DFT results

rhombohedral NiCo3 (R-3m, #166), +3% biaxial strain in the (0001) plane, other dimensions held / OFR2 / magnetic moment 1.45 Bohr magnetons per atom
rhombohedral NiPd2Co5 (R3m, #160) / r²SCAN / magnetic moment 1.33 Bohr magnetons per atom
tetragonal CoIrFe4Si2 (P-4m2, #115) / LDA / magnetic moment 1.13 Bohr magnetons per atom
orthorhombic Co5Si6 (Immm, #71) / r2SCAN+rVV10 / magnetic moment 0.29 Bohr magnetons per atom
tetragonal CuCoO4 (I4_1md, #109), on the lattice of IrCuO4 / SCAN+rVV10 / magnetic moment 0.66 Bohr magnetons per atom
Y6FeBi2 (P-62m) / r²SCAN / magnetic moment 0.04 Bohr magnetons per atom
Cu2CrI6 (R3) / rev-vdW-DF2+SOC / magnetic moment 0.31 Bohr magnetons per atom
orthorhombic MnHf4 (Ibam, #72), +1% biaxial strain in the (001) plane, other dimensions held / BEEF-vdW / magnetic moment 0.15 Bohr magnetons per atom
cubic RhFeTaTi (F-43m, #216) / GGA-PBEsol / magnetic moment 0.31 Bohr magnetons per atom
tetragonal NiPt4Co4 (I4/mmm, #139) / r²SCAN / magnetic moment 1.11 Bohr magnetons per atom
hexagonal Fe2CuAuO4 (P-6m2, #187), -2.4% biaxial strain in the (0001) plane / LDA / magnetic moment 0.33 Bohr magnetons per atom
monoclinic Mn6PdFe2 (C2/m, #12), +0.8% biaxial strain in the (001) plane / GGA-PBEsol (remark: not the ground state; doubtful) / magnetic moment 0.18 Bohr magnetons per atom
WTi2Se6 (P-31m) / GGA-PBEsol / magnetic moment 0.16 Bohr magnetons per atom
AlB2-type CrB2 (P6/mmm), -1% biaxial strain in the (0001) plane / r²SCAN / magnetic moment 0.69 Bohr magnetons per atom
trigonal CrRbS2O8 (P-3, #147) / r²SCAN / magnetic moment 0.25 Bohr magnetons per atom; vs lab value: saturation moment per atom = 0.25 μB (powder, 1.8 K, magnetisation against field)
Co2NiIr2Al5 (P-1), C2/m order / HSE / magnetic moment 0.22 Bohr magnetons per atom
K3Ni2ZnF9 (P63/mmc) / PBE+U / magnetic moment 0.27 Bohr magnetons per atom
MnCo3Al2 (P-3m1), -1.5% uniaxial strain along [0001] / AM05 / magnetic moment 0.68 Bohr magnetons per atom
EuI3O9 (P21/c) / GGA-PBEsol / magnetic moment 0.46 Bohr magnetons per atom
monoclinic CrLi3H6 (C2/m, #12) / DD-r2SCANH / magnetic moment 0.30 Bohr magnetons per atom
tetragonal GaZnCo2Pt2Hf2 (P-4m2, #115), +0.75% uniaxial strain along [110] / r²SCAN / magnetic moment 0.38 Bohr magnetons per atom
orthorhombic GaNiMgO4 (Imma, #74), +1% biaxial strain in the (100) plane / BEEF-vdW / magnetic moment 0.14 Bohr magnetons per atom
tetragonal manganese telluride (P4_2/mnm, #136) / PBEsol+SOC (remark: not the ground state) / magnetic moment 2.49 Bohr magnetons per atom
TiV4Cr (F-43m), on the lattice of TiV4W / r²SCAN (remark: doubtful) / magnetic moment 0.13 Bohr magnetons per atom
orthorhombic Pd3V (Fmmm, #69), +2% biaxial strain in the (001) plane / WC / magnetic moment 0.00 Bohr magnetons per atom
tetragonal FeMoSrP2 (I-4m2, #119), spins up-up-down / LDA / magnetic moment 0.12 Bohr magnetons per atom
TiFeSb (P63mc) / GGA-PBEsol / magnetic moment 0.30 Bohr magnetons per atom
trigonal NiLaO6Br (P312, #149) / BLYP (remark: not the ground state) / magnetic moment 0.00 Bohr magnetons per atom
cubic RuScSr2O6 (Fm-3m, #225) / optPBE-vdW (remark: not the ground state) / magnetic moment 0.28 Bohr magnetons per atom
rhombohedral SmSeF (R-3m, #166) / SOGGA / magnetic moment 1.67 Bohr magnetons per atom
hexagonal iron telluride (P6_3/mmc, #194) / LDA / magnetic moment 1.15 Bohr magnetons per atom
tetragonal Ni3Mn (I4/mmm, #139) / GGA-PBEsol / magnetic moment 1.11 Bohr magnetons per atom; vs lab value: Ni3Mn (Pm-3m): saturation moment per atom = 1.015 μB (ordered, annealed 3 weeks at 470 C, extrapolated to infinite field and 0 K, specific magnetization)